When Mg3Dy (Fm-3m) is measured, the volume is 24.27 Å³/atom (diffraction).
Q: What does rMS-RPBEl give for Mg3Dy (Fm-3m) (remark: not the ground state)?
A: The volume per atom is 26 A^3/atom.

Q: What does r²SCAN give for LaAlPAs (Cm)?
A: The mean La-site bond distance (CN = 4) is 2.973 angstrom.

Q: What does r²SCAN give for In6N3P2As (Pmm2)?
A: The volume per atom is 17 A^3/atom.

Q: What does r2SCAN+D3(BJ) give for CH4N2Se (P4/nmm) (at 0.5 GPa)?
A: The volume per atom is 11 A^3/atom.